Benchmark for Sc3SnB (Pm-3m)

Volume
- lab: 19.10 Å³/atom (diffraction)
- calculated, BLYP: 20.89 Å³/atom
- calculated, r2SCAN meta-GGA: 20.07 Å³/atom
- calculated, MS2: 20.16 Å³/atom
- calculated, rMS-RPBEl: 20.57 Å³/atom
- calculated, MACE-MPA-0 (machine-learned potential): 19.96 Å³/atom
- calculated, PET-MAD-S 1.6 (machine-learned potential): 20.04 Å³/atom
- calculated, revTPSS: 19.81 Å³/atom
- calculated, GGA-PBEsol: 19.49 Å³/atom
- calculated, the RPA on the volume (on r²SCAN's orbitals): 19.84 Å³/atom
- calculated, r²SCAN+rVV10: 19.91 Å³/atom
- calculated, DFT-LDA: 18.84 Å³/atom
- calculated, optB88-vdW: 20.1 Å³/atom
- calculated, PET-OMat-S (machine-learned potential): 20.19 Å³/atom
- calculated, GGA-PBE: 20.19 Å³/atom

Lattice constant a
- lab: 4.571 Å (diffraction)
- calculated, GGA-PBE: 4.654 Å
- calculated, r2SCAN meta-GGA: 4.647 Å
- calculated, GGA-PBEsol: 4.604 Å